With HSE06@PBE, we obtain for LiBiCl6 [R-3] a theoretical maximum bandgap in the neighbourhood of the Fermi energy of 4.760 eV and a theoretical energy separation between the highest filled and lowest empty states of 1.754 eV.

Calculations on the (110) surface of W [Im-3m] (11.2 Å film) with revPBE (remark: doubtful: it includes the strain energy of another functional's geometry) yield an E_surf of 3.13 J/m2. Experimentally, W (Im-3m) has a mean surface energy of 2.8 J/m² (solid-vapor surface).

With PBEsol, we obtain for PtNiGeSi [Pmn2_1, #31] a lattice parameter a of 3.508 angstrom, a b of 5.510 angstrom, a cell parameter along the c axis of 5.830 angstrom, a mass per unit volume of 10.45 g/cm3, a ⟨d_NN⟩ of 2.398 angstrom and a shortest interatomic contact of 2.370 angstrom.

Calculations on the (001) rutile stannic oxide surface [P4_2/mnm, #136] (t_film = 6.4 Å) with PBEsol yield an E_vac − E_CBM of 6.06 eV. When SnO2 (P42/mnm) is measured, the electron affinity is 4.45 eV.

With r²SCAN+D3(BJ), we obtain for a 2D sheet of Sb4SSe3Te2 [Cm, #8] (2-layer-thick film) (remark: doubtful) an effective mass of electrons of 0.15 m_0.

With r²SCAN, we obtain for the (100) Li2MgZrO4 surface [I-4m2, #119] (t_film = 10.5 Å) an E_vac − E_CBM of 1.83 eV.

With PBEsol, we obtain for the (11-20) TaSiC2 surface [R3m, #160] (t_film = 6.4 Å) an ionisation energy of 4.31 eV.

With PBEsol, we obtain for cubic K2SiF6 [Fm-3m] a mass per unit volume of 2.789 g/cm3, a ⟨d_NN⟩ of 1.971 angstrom, a lattice parameter a of 8.065 angstrom and an average distance from K to its 12 nearest neighbors of 2.867 angstrom. In the lab, K2SiF6 (Fm-3m) shows a density of 2.67 g/cm³ (hieratite, cubic, specific gravity of mineral) and a = 8.17 Å (K2PtCl6 type).

Calculations on the point defect V_N× in NaNCO [R3m, #160] (supercell size: 52 atoms) with r²SCAN yield a total magnetic moment per cell of 1 μ_B and a max. atomic spin moment m_s of 0.176 μ_B.

With LDA, we obtain for a 2D sheet of 4H-tin(IV) sulfide [P6_3mc, #186] (3-layer-thick film) an effective mass of electrons of 0.34 m_0.

With r²SCAN, we obtain for the point defect V_Sn× in fcc elemental tin (27-site supercell, all Δμ = 0 relative to the elemental phases) (remark: doubtful) a formation enthalpy of 0.15 eV. As measured, Sn (β, I41/amd) has a vacancy formation energy of 0.51 eV.

With PBE0@PBE, we obtain for the (10-10) hexagonal cadmium(II) telluride surface (t_film = 11.9 Å) a theoretical E_g^dir of 2.591 eV. Experiment gives CdTe (P63mc) a band gap of 1.47 eV (film, UV-Vis absorption).

With BLYP, we obtain for the point defect V_Li× in LiAg2 [P2/m, #10] (supercell size: 24 atoms) an electronic DOS in a window of about ±0.4 eV centered on the Fermi energy of 0.260 states/eV per atom.

Calculations on the (001) face of indium metal (In) [Im-3m, #229] (t_film = 5.7 Å) with revPBE yield an electronic DOS in a window of about ±0.2 eV centered on the Fermi energy of 0.601 states/eV per atom.

Calculations on a 2D sheet of BiIn2SbTe6 [Cm, #8] (1L) with PET-OMat-S+D3(BJ) (machine-learned potential) yield an energy of cleavage of 0.44 J/m2.

Calculations on the (11-20) In3PAs2 surface [P3m1, #156] (t_film = 6.4 Å) with PBE+D3(BJ) yield a theoretical E_g^dir of 0.806 eV. When bulk In3PAs2 (alloy, F-43m) is measured, the band gap is 0.7 eV (0 K, transmission edge and photoluminescence).

Calculations on SrCaSn2O6 [Fm-3m] with LDA yield an atomic volume of 12.8 A^3/atom.

Calculations on HfZr2SnO8 [P-42m] with PBE yield a mass per unit volume of 7.375 g/cm3, a ⟨d_NN⟩ of 2.075 angstrom, a lattice parameter a of 5.157 angstrom, a cell parameter along the c axis of 5.145 angstrom, an average distance from Zr to its 4 nearest neighbors of 2.147 angstrom and an average distance from Sn to its 4 nearest neighbors of 1.994 angstrom.

With PBEsol, we obtain for SnSiGeO6 [P1, #1] a theoretical maximum bandgap in the neighbourhood of the Fermi energy of 2.942 eV and a theoretical energy separation between the highest filled and lowest empty states of 2.942 eV.

With WC, we obtain for the (100) surface of Cu3SbSe4 [I-42m] (11.3 Å film) a theoretical E_gap of 0.00 eV. As measured, bulk Cu3SbSe4 (I-42m) has a band gap of 0.3 eV (polycrystal, Goldsmid-Sharp thermal gap from the measured Seebeck maximum).

Calculations on a sheet of HfSn2Se6 [C2/m] (2 layers) with optB88-vdW yield an E_vac − E_CBM of 5.82 eV.

Calculations on ZrTa2C3 [Immm, #71] with PBE yield an electronic DOS in a window of about ±0.2 eV centered on the Fermi energy of 0.293 states/eV per atom.

With AM05, we obtain for a vanadium-on-tungsten substitution in WSiC2 [R3m, #160] (substituted fraction x = 1/7) an electronic DOS in a window of about ±0.4 eV centered on the Fermi energy of 0.403 states/eV per atom.

Calculations on a 2D sheet of MoSTe with LDA yield an effective mass of electrons of 0.65 m_0.

With r²SCAN+rVV10, we obtain for the point defect K_Ba in ThCr2Si2-type BaPd2As2 [I4/mmm, #139] (substituted fraction x = 1/5) (remark: doubtful: it includes the strain energy of another functional's geometry) a substitution energy of 1.92 eV.

With HSE03, we obtain for a 2D sheet of Cr3CoS4Br4 a theoretical E_gap of 1.16 eV.

Calculations on the (100) TiMoSi2 surface [Pmn2_1, #31] (t_film = 7.9 Å) with PBE (remark: doubtful: it includes the strain energy of another functional's geometry) yield an E_surf of 2.00 J/m2.

With PBEsol, we obtain for the point defect W_Ta in M'-yttrium orthotantalate [P2/c, #13] (substituted fraction x = 1/4) a total magnetic moment per cell of 1 μ_B.

With PBEsol, we obtain for the (100) surface of SnSiO4 [Pmn21] (5.9 Å film) an ionisation energy of 7.54 eV.

With PET-OMat-S (machine-learned potential), we obtain for the point defect V_C× (site 1 of 3) in Hf2Mo2C3 [R3m, #160] (28-site supercell, all Δμ = 0 relative to the elemental phases) a formation enthalpy of 1.70 eV.

With PBE, we obtain for Na2TaNbO6 [R3] a static ε_r of 62.9.

With PBEsol, we obtain for the (100) CsCuCl2Br surface [Cmcm, #63] (t_film = 14.5 Å) a net magnetization of 0.20 μ_B/atom.